According to DD-r2SCANH, the Bi(Ag) defect in chalcopyrite AGS (1 out of 8) has a computed largest energy gap near the Fermi level of 1.328 eV and a computed occupied-unoccupied gap of 0.908 eV. When undoped AgGaS2 (I-42d) is measured, the band gap is 2.56 eV.

At the PBE0 level, a neutral Y vacancy (site 1 of 2) in NaYO2 (C2/c) (32-atom cell) shows a computed largest energy gap near the Fermi level of 4.383 eV, a computed occupied-unoccupied gap of 0.466 eV, a M_tot per cell of 3 μB and a maximum site-projected spin moment of 0.725 μB.

At the HSE level, TiSn3S6Se2 (R-3m) shows a computed largest energy gap near the Fermi level of 1.044 eV and a computed occupied-unoccupied gap of 1.044 eV.

According to HISS, the Rh(Fe) defect in K2FeC4O4 (Fddd) (1 out of 4) has a computed largest energy gap near the Fermi level of 2.820 eV, a computed occupied-unoccupied gap of 0.304 eV, a M_tot per cell of 1 μB and a maximum site-projected spin moment of 0.073 μB.

According to DFT-LDA, the Hf(Sb) defect in Sb2Se2Te (R-3m) (1 out of 14) has a computed largest energy gap near the Fermi level of 0.626 eV and a computed occupied-unoccupied gap of 0.000 eV.

According to r2SCAN+rVV10, the Ta(La) defect in LiLa2FeO6 (R-3) (1 out of 8) (remark: not the ground state) has a computed largest energy gap near the Fermi level of 1.110 eV and a computed occupied-unoccupied gap of 0.026 eV.

At the HSE level, Bi substituting for Te (site 3 of 5) in Pb4Sn2STe5 (P3m1) (1 in 20) shows a computed largest energy gap near the Fermi level of 0.598 eV and a computed occupied-unoccupied gap of 0.000 eV.

According to DD-RSH-CAM, the Va(P)^0 defect (site 1 of 2) in Sr8AuP5 (I-4) (28 atoms/cell) (remark: doubtful) has a computed largest energy gap near the Fermi level of 1.253 eV.

At the HSE12s level, dimagnesium titanate (Mg2TiO4) (Pbam) shows a computed largest energy gap near the Fermi level of 4.578 eV and a computed occupied-unoccupied gap of 4.578 eV.

At the GGA-PBEsol level, CdAl2S3Se (P1) shows a computed largest energy gap near the Fermi level of 2.539 eV and a computed occupied-unoccupied gap of 2.539 eV.

At the r²SCAN level, the Co(Ag) defect (site 1 of 2) in BeAg2SiSe4 (I-4) (1 out of 10) shows a computed largest energy gap near the Fermi level of 0.981 eV and a computed occupied-unoccupied gap of 0.000 eV.

According to HISS, the Pt(Ni) defect (site 1 of 3) in Mg3Ni5O8 (R-3m) (1 out of 10) (remark: not the ground state) has a computed largest energy gap near the Fermi level of 3.270 eV, a computed occupied-unoccupied gap of 3.270 eV, a M_tot per cell of 18 μB and a maximum site-projected spin moment of 1.776 μB.

At the r²SCAN level, the Va(S)^0 defect (site 2 of 2) in Pb2CdS3 (Immm) (30 atoms/cell) shows a computed largest energy gap near the Fermi level of 0.227 eV and a computed occupied-unoccupied gap of 0.227 eV.

According to r2SCAN-L, the Pb(Al) defect (site 1 of 5) in In2Al5As6Sb (Cm) (1 out of 10) has a computed largest energy gap near the Fermi level of 0.363 eV and a computed occupied-unoccupied gap of 0.000 eV.

At the HSE level, Zr substituting for Ag in AgGaTe2 (I-42d) (1 in 8) shows a computed largest energy gap near the Fermi level of 0.842 eV, a computed occupied-unoccupied gap of 0.000 eV and a maximum site-projected spin moment of 0.671 μB. When undoped AgGaTe2 (I-42d) is measured, the band gap is 1.15 eV.

According to DD-r2SCANH, the Pd(In) defect in thortveitite-type indium pyrosilicate (1 out of 6) (remark: doubtful) has a computed largest energy gap near the Fermi level of 3.934 eV.